First-principles data

IrMoTaSc (F-43m) by SCAN => computed energy gap 0.0 eV
AgCNS (C2/c), +4.5% shear strain between [100] and [010] by GW (G₀W₀@r2SCAN) => computed energy gap 3.8 eV; vs experiment: AgCNS (C2/c): band gap = 3.4 eV (powder, nanostructure, diffuse reflectance)
AlScCl6, 2D slab, biaxial strain ε_∥ = +0.75% by LDA => computed energy gap 3.7 eV
Ta2HfS2Se4 (P3m1), +3% (0001) biaxial strain by HSE06+D3(BJ) => computed energy gap 0.0 eV
Ca4AsS2Cl (I4/mmm) by TPSSh => computed energy gap 2.1 eV
TiCu2S2Te (Imm2) by r2SCAN0 => computed energy gap 1.7 eV
rock-salt GeC (Fm-3m) by HSE06 => computed energy gap 0.0 eV
Ta5MgO12 (C2), in the MgV5O12 lattice by HSE06 (remark: doubtful: a missing or small moment may come from starting with too little spin, or none) => computed energy gap 0.0 eV
L12 TiPt3 (Pm-3m) by WC => computed energy gap 0.0 eV
C20H18F2N2O4 (P-1) by HSE06+D3(BJ) => computed energy gap 2.2 eV
Ti3TaCoAl5 (P4mm) by N12 => computed energy gap 0.0 eV
Ga2Cd3Sr (P6/mmm), in the SrAg3Ga2 lattice by AM05 => computed energy gap 0.0 eV
AlZnNi4Ti2 (P-3m1), -2.4% [1-100] uniaxial strain by PBEsol => computed energy gap 0.0 eV
MoSbF6 (R-3) by r2SCAN => computed energy gap 2.3 eV
Au2LaSbAs (P4/nmm) by HSE06 => computed energy gap 0.0 eV
Co2W (C2/m), at a pressure of 6 GPa by rMS-RPBEl => computed energy gap 0.0 eV
La4O3 (I4/mmm) by revTPSS => computed energy gap 0.0 eV
As3N5 (C2/c), on the lattice of P3N5 by vdW-DF2 => computed energy gap 1.8 eV
Ga3In3AsP5 (Pm) by HSEsol => computed energy gap 1.6 eV
Mo5S6 (P-31c) by PBEsol+DMFT => computed energy gap 0.0 eV
AuSrTeF (P4/nmm) by CAM-B3LYP => computed energy gap 4.0 eV
PbSn2MgTe4 (P2/m), in the MgSn2CdTe4 lattice by WC => computed energy gap 0.0 eV
Sn2Al3Ca3SbO14 (P321) by HSE06 => computed energy gap 4.5 eV
Ga4CO4 (Cmc21), in the Al4CO4 lattice by PBEsol+D3(BJ) => computed energy gap 3.1 eV
ZrY4N5 (I4/m) by BEEF-vdW => computed energy gap 0.0 eV
Pb2Hg2MgTe5 (Imm2) by r2SCAN => computed energy gap 0.8 eV
Co4RhRuSc2C2 (I4/mmm) by SOGGA => computed energy gap 0.0 eV
FeCrTa2 (P42/mmc) by PBEsol => computed energy gap 0.0 eV
Au2Pd6Re (C2/m) by r2SCAN => computed energy gap 0.0 eV
NbBi2KSe6 (C2/m) by LDA => computed energy gap 0.0 eV
Hf3ZrSe8 (R-3m) by HSE06+D3(BJ) => computed energy gap 1.0 eV
C4H5NO3 (P212121), at 4 GPa by rVV10 => computed energy gap 3.8 eV